Calculated properties

crystal, symmetry, system, method, result, observed
Cu3NbSe3Te, R3m, -, mBJ, calculated lowest direct band-gap energy E_dir 1.732 eV, -
tetragonal AgF4La, "P4/mmm, no. 123", -, DFT-HSE06, calculated lowest direct band-gap energy E_dir 4.808 eV, -
monoclinic AlLaSe2, "P2_1, no. 4", -, DFT-r2SCAN, calculated lowest direct band-gap energy E_dir 1.070 eV, -
tetragonal I4K2Se, "I4/mmm, no. 139", -, DFT-HSE06, calculated lowest direct band-gap energy E_dir 2.295 eV, -
tetragonal silver gallium ditelluride, "I-42d, no. 122", uniaxial strain ∥ [110]: -1.5%, evGW@r²SCAN, calculated lowest direct band-gap energy E_dir 1.328 eV, "unstrained AgGaTe2 (chalcopyrite, I-42d): band gap = 1.32 eV (300 K)"
rhombohedral zinc fluorozirconate, "R-3, no. 148", uniaxial strain ∥ [0001]: -1.6%, ωB97X, calculated lowest direct band-gap energy E_dir 14.16 eV, -
monoclinic CuKMgS2, "P2/c, no. 13", -, MS-B86bl, calculated lowest direct band-gap energy E_dir 2.732 eV, -
Ruddlesden-Popper Ba2SnO4, I4/mmm, -, GW (G0W0 from r²SCAN), calculated lowest direct band-gap energy E_dir 5.066 eV, -
tetragonal CsLiNaS4Ta, "I-4, no. 82", -, SCAN0, calculated lowest direct band-gap energy E_dir 4.569 eV, -
alpha-cristobalite SiO2, P41212, -, DFT (LDA), calculated lowest direct band-gap energy E_dir 5.576 eV, "SiO2 (P42/mnm): optical gap = 8.75 eV (single crystal, 290 K, optical absorption threshold)"
orthorhombic K2O2Zn, "Ibam, no. 72", -, DFT-HSE06, calculated lowest direct band-gap energy E_dir 3.714 eV, -
trigonal F2O6P2Zr, "P-3m1, no. 164", "(0001) biaxial strain, ε = +3%", B3LYP, calculated lowest direct band-gap energy E_dir 5.874 eV, -
monoclinic Ag2B2SeTe3, "C2, no. 5", "(001) biaxial strain, ε = +1.5%", DFT-HSE06, calculated lowest direct band-gap energy E_dir 1.846 eV, -
Al2PBi, I-42d, -, DFT-HSE06, calculated lowest direct band-gap energy E_dir 1.474 eV, -
rhombohedral Pb4Se2SnTe3, "R3m, no. 160", "(0001) biaxial strain, ε = -1.5%", DFT-HSE06, calculated lowest direct band-gap energy E_dir 0.694 eV; energy relative to the unstrained structure 3.336 meV per atom; mean biaxial stress (tension positive) -1.117 GPa, -
AgBaIrH6, F-43m, on the lattice of NaBaIrH6, DD-RSH-CAM, calculated lowest direct band-gap energy E_dir 5.718 eV, -
monoclinic BaBi2O4, "C2/m, no. 12", -, DFT-r2SCAN, calculated lowest direct band-gap energy E_dir 2.049 eV, -
In4BAs2PSb2, Cm, "-2.4% biaxial strain in the (001) plane, other dimensions held", HSE12s+SOC, calculated lowest direct band-gap energy E_dir 0.553 eV; energy relative to the unstrained structure 14.86 meV per atom; mean biaxial stress (tension positive) -3.933 GPa, -
rhombohedral lanthanum gallium oxide, -, "uniaxial strain ∥ [0001]: -3%, transverse dimensions constant", DFT-PBEsol, calculated lowest direct band-gap energy E_dir 4.009 eV, "unstrained LaGaO3 (orthorhombic perovskite, Pnma): band gap = 4.4 eV"
rhombohedral AlGa3Mg2O8, "R-3m, no. 166", sheared by +1.5% between the [11-20] and [1-100] axes, DFT-HSE06, calculated lowest direct band-gap energy E_dir 5.376 eV; energy relative to the unstrained structure 0.736 meV per atom; shear stress τ 1.553 GPa, -
rutile magnesium difluoride, -, sheared by +4.5% between the [001] and [110] axes, HSE06@PBE, calculated lowest direct band-gap energy E_dir 9.314 eV, unstrained MgF2 (P42/mnm): band gap = 12.0 eV
rhombohedral AsGaSZn, "R3m, no. 160", -, DFT-r2SCAN, calculated lowest direct band-gap energy E_dir 1.491 eV, -
InAl3As2Sb2, R3m, -1.5% biaxial strain in the (0001) plane, DD-r²SCANH, calculated lowest direct band-gap energy E_dir 1.320 eV, -
tetragonal GeMgRb2Te4, "I-42m, no. 121", -, DFT-HSE06, calculated lowest direct band-gap energy E_dir 1.745 eV, -